Computed values

Within PBE+U, EuAlF4Cl in Pmmn is found to have a volume per atom of 15.7 A^3/atom.

Within PBE+U, strontium cerate (SrCeO3) in P3m1 is found to have a bulk modulus K of 103 GPa. Measurements on SrCeO3 (orthorhombic perovskite (Pbnm), Pnma) find a bulk modulus of 110.1 GPa (powder, equation of state).

manganese nickel nitride (Mn3NiN) in Pm-3m was studied in r2SCAN (remark: doubtful: the result may have an error that comes from the set-up or the analysis), where its largest on-site spin moment equals 2.928 μB.

CdZn4Se5 in I-4m2 was studied in r2SCAN (remark: doubtful: it includes the strain energy of another functional's geometry), where its formation energy from the elements equals -0.81 eV atom⁻¹.

Within PBE, lithium manganese arsenate (LiMnAsO4) in I-4 (remark: doubtful) is found to have an orientationally averaged effective hole mass (harmonic average) of 8.820 m₀.

Within PBE, LaCuS2 in P21/c (uniaxial [010] strain of -1%) is found to have an orientationally averaged effective hole mass (harmonic average) of 0.500 m₀, an energy difference ΔE with respect to the unstrained lattice of 0.655 meV/atom and a σ (uniaxial, tension positive) of -1.008 GPa.

Ta5TiC6 in Pmmm was studied in PET-MAD-S 1.6 (machine-learned potential) (remark: without LO-TO splitting), where its highest Γ-point phonon frequency equals 620 1/cm.

Ag2Mg2CO in R3m was studied in SevenNet-l3i5 (machine-learned potential), where its volume per atom equals 16.1 A^3/atom.

B3 zinc oxide (biaxially strained by -2% in the (111) plane) was studied in RPBE, where its computed VBM–CBM gap equals 0.65 eV. In experiments on unstrained ZnO (zinc blende, F-43m), the band gap is 3.27 eV.

Within PBE, Ni2GeSi in P21/m (at 4 GPa) is found to have a maximum first-shell Ni–neighbour separation r_max of 2.834 Å and a volumetric change of -2.524 %.

Within MACE-MPA-0 (machine-learned potential), MoRe6Co in P-6m2 (remark: without LO-TO splitting) is found to have a highest Γ-point phonon frequency of 180 1/cm.

Within PET-OMAD-S (machine-learned potential), MgZrH6 in R-3m (remark: without LO-TO splitting) is found to have a highest Γ-point phonon frequency of 1284 1/cm.

Within PBEsol, PbSi5C5Sn in Pm is found to have a density of 5.056 g/cc, a mean distance to the closest neighbouring atom of 1.978 Å, a unit cell dimension a of 5.336 Å, a cell length b of 3.122 Å, a lattice constant c of 10.38 Å and a β angle of the conventional unit cell of 91.54 degrees.

Within LAK, hexagonal diamond Si in P63/mmc (+1% biaxial strain in the (10-10) plane, other dimensions held) is found to have a computed VBM–CBM gap of 0.97 eV. In experiments on unstrained Si (4H, P63/mmc), the optical gap is 1.2 eV (single crystal).

Within AM05, Ir3Ga in Pm-3m (remark: without LO-TO splitting) is found to have a highest Γ-point phonon frequency of 199 1/cm.

Within PBE, Pb2MgSeTe2 in P-3m1 (in the unit cell of Pb2CdSeTe2) is found to have a shear modulus (VRH average) of 21.67 GPa, a Young's modulus (Voigt–Reuss–Hill average) of 55.07 GPa, a C11 of 65.97 GPa, a C12 of 25.37 GPa and a C13 of 28.70 GPa.